First-principles data

crystal	space group	system	experimental value	method	remark	result
TiNb₇	I4/mmm	(114) face	-	DFT-PBEsol	-	surface energy σ 2.25 J m-2
Sc₃C	R-3m	-	-	r2SCAN+rVV10	-	modulus of rigidity 34 GPa; Young's modulus 88 GPa
Y₇GaCr₈Te₈O₄₈	P-1	(101) face	-	r2SCAN+U	may be polar	surface energy σ 1.30 J m-2
TlMoF4	C2/c	-	-	r2SCAN+U	-	calculated bandgap energy 3.69 eV
2H-cadmium(II) iodide	-	-	density = 5.67 g/cm³ (α (C6)), cohesive energy = 126 kcal/mol (CdI2 type)	r2SCAN+rVV10	-	density 5.65 g/cm^3; decomposition energy (negative if stable) -80 meV/atom; cohesive energy of the solid 2.12 eV/atom
La₃MgAl₂	P-3m1	-	-	DFT (r2SCAN)	-	heat of formation -0.31 eV/atom
MoSi2-type Hf₂Cu	-	(101) face	-	DFT (r2SCAN)	-	surface energy σ 2.22 J m-2
Tb₁₀In₃Sb₃	P-62m	(10-10) face	-	r2SCAN+rVV10	-	WF 4.12 eV
KPt₄Ge₂	P4₂/mnm	(201) face	-	r2SCAN+rVV10	-	WF 3.36 eV
wolframite-type iron(II) tungstate	-	(010) face	-	DFT (r2SCAN)	-	E_ads of H₂O (this calculation's functional) -0.89 eV
La₂Ni₃	P2₁/c	nonmagnetic calculation	La2Ni3 (Cmce): volume = 19.68 Å³/atom (diffraction)	DFT (r2SCAN)	-	V/N 19.0 Å3/atom
ThAl₃	P6₃/mmc	(10-10) face	-	DFT-PBEsol	-	surface energy σ 1.37 J m-2
Mg31AuC48	Cm	-	-	DFT (r2SCAN)	-	density 2.90 g/cm^3; decomposition energy (negative if stable) 177 meV/atom; cohesive energy of the solid 5.12 eV/atom
Ag₇Cd₆	R-3m	-	-	r2SCAN+rVV10	-	density 9.55 g/cm^3; decomposition energy (negative if stable) 70 meV/atom; cohesive energy of the solid 2.32 eV/atom; total density of states (TDOS) at E_F 0.30 per eV per atom
Sr₂CdZn₃	Cm	-	-	DFT (r2SCAN)	-	density 5.40 g/cm^3; decomposition energy (negative if stable) 13 meV/atom; cohesive energy of the solid 1.78 eV/atom; total density of states (TDOS) at E_F 0.55 per eV per atom
Li3AuNb8O22	P1	(01-1) surface	-	DFT (r2SCAN)	-	surface energy σ 0.75 J m-2